DFT results

Crystal, Space group, Case, Functional, Result, expt.
Na3MnH6, R-3, -, HSE, calculated E_gap 2.52 eV, -
Rh2O3(II)-type In2O3, -, +1.5% uniaxial strain along [010], r²SCAN, a 7.928 Å; b 5.599 Å; lattice constant c 5.592 Å; ρ_calc 7.430 g/cm³; average nearest-neighbor distance ⟨d_NN⟩ 2.144 Å; min. O–1NN distance 2.138 Å, "In2O3 (Pbcn): a = 7.929, b = 5.482, c = 5.59 Å (powder, on the paper's own axes); unstrained In2O3 (bcc, Ia-3): density = 7.18 g/cm³"